According to PBEsol, HfZr3CN3 (space group P3m1) (+2.25% shear strain between [1-100] and [0001]) has a density of electronic states g(E) within roughly 0.2 eV on either side of the Fermi level of 0.264 states/eV per atom, an E_strain of 2.429 meV atom⁻¹ and a shear stress component of 2.884 GPa. At the r2SCAN+D3(BJ)-ATM level, δ-gallium selenide (space group P6_3mc, hexagonal) ((0001) in-plane biaxial strain of +1.2%) shows an atomic volume of 25 Å³/atom. In the lab, unstrained GaSe (P63mc) shows a volume of 24.41 Å³/atom (diffraction). At the PBEsol level, ordered AgGa0.5Al0.5O2 (space group P-3m1, trigonal) shows an average electron effective mass of 0.36 m₀. At the r²SCAN level, half-Heusler BiMgLi (space group F-43m, cubic) shows a calculated minimum direct energy gap of 1.121 eV. In the lab, it shows a band gap of 0.4 eV (antifluorite type). According to rigid-ion Morse (force field), magnesium metasilicate (space group C2/m, monoclinic) has an atomic volume of 9 Å³/atom. In experiments on MgSiO3 (Pbca), the volume is 10.41 Å³/atom (diffraction). At the PET-OMat-S (machine-learned potential) level, Cu5FBr4 (space group I4/mmm, tetragonal) (at 3 GPa) shows an atomic volume of 18 Å³/atom. According to PBE+D3, zinc-blende indium nitride has an atomic volume of 16 Å³/atom. As measured, InN (P63mc) has a volume of 15.39 Å³/atom (diffraction). At the PBEsol level, InGa2Al3N6 (space group Cm) (+1% uniaxial strain along [001]) shows a hole conductivity effective mass (directional harmonic mean) of 0.678 m₀, an E_strain of 1.082 meV atom⁻¹ and a uniaxial stress (+ tensile, − compressive) of 3.134 GPa. According to PBE, NiPt2CoSi4 (space group Pm, monoclinic) (uniaxially strained by -3% along [001]) has an atomic volume of 13 Å³/atom. According to revPBE, Sn2Cd3Pt3 (space group Pmm2, orthorhombic) (remark: doubtful: it includes the strain energy of another functional's geometry) has an E_f of -0.2 eV atom⁻¹. At the PBEsol level, NiCoSi2 (space group Pmc2_1, orthorhombic) shows a density of electronic states g(E) within roughly 0.2 eV on either side of the Fermi level of 0.343 states/eV per atom. According to PBEsol, Sc2AgNaTe4 (space group P4/mmm, tetragonal) has a density of electronic states g(E) within roughly 0.2 eV on either side of the Fermi level of 0.265 states/eV per atom. According to PET-OMat-S (machine-learned potential), CoRuMoTi (space group Pmmm, orthorhombic) has a frequency of the lowest Γ-point optical mode (negative values denote imaginary frequencies) of 81.68 cm⁻¹. According to PBEsol, aluminum antimonide (uniaxially strained by -1.6% along [110]) has a D_calc of 4.266 g cm⁻³, a mean NN distance of 2.654 angstrom, a min. Al–1NN distance of 2.654 angstrom, a longest Al–neighbour distance in the first coordination sphere of 2.665 angstrom and an average lateral strain of 0.413 %. In experiments on unstrained AlSb (F-43m), the density is 4.28 g/cm³. According to PET-OMAD-S (machine-learned potential), ordered Ga0.5In0.5As0.5Sb0.5 (space group P3m1, trigonal) has an E_f of -0.2 eV atom⁻¹. According to rigid-ion Morse (force field), ordered Mg0.5Zn0.5O (space group P3m1, trigonal) ((0001) in-plane biaxial strain of -1.5%) has an E_strain of 4.002 meV atom⁻¹ and an average of the two in-plane principal stresses (tension taken as positive) of -3.645 GPa. At the PBE level, Mg4PBr5 (space group P-62m, hexagonal) (lattice fixed to that of Mg4PCl5) (remark: without LO-TO splitting) shows a highest optical phonon frequency at Γ of 421 cm⁻¹. At the LDA level, antimony selenide (space group Pnma, orthorhombic) shows a hole conductivity effective mass (directional harmonic mean) of 0.397 m₀. According to LDA, rhombohedral bismuth selenide (space group R-3m, rhombohedral) ((0001) in-plane biaxial strain of +2%) has an E_strain of 5.484 meV atom⁻¹ and an average of the two in-plane principal stresses (tension taken as positive) of 1.679 GPa. At the GFN1-xTB (tight binding) level, aluminum arsenide (ε_biax = +1% in the (001) plane, all other strains zero) (remark: without LO-TO splitting) shows a highest optical phonon frequency at Γ of 325 cm⁻¹. In the lab, unstrained AlAs (zinc blende, F-43m) shows a highest zone-centre phonon of 363 cm⁻¹ (Raman). According to HSE06, Al4PAs2Sb (space group Cm) (on the lattice of Ga4PAs2Sb) has a calculated band gap of 1.5 eV. According to CHGNet 0.3.0 (machine-learned potential), ordered Hf0.5Ti0.5O2 (space group Pmn2_1, orthorhombic) has an atomic volume of 18 Å³/atom. According to MACE-MPA-0 (machine-learned potential), Hf2ZrTiO8 (space group Pmm2) (-1% biaxial strain in the (001) plane) has an atomic volume of 20 Å³/atom. According to PBE, ZnCuO2 (space group P3m1, trigonal) has an atomic volume of 12 Å³/atom.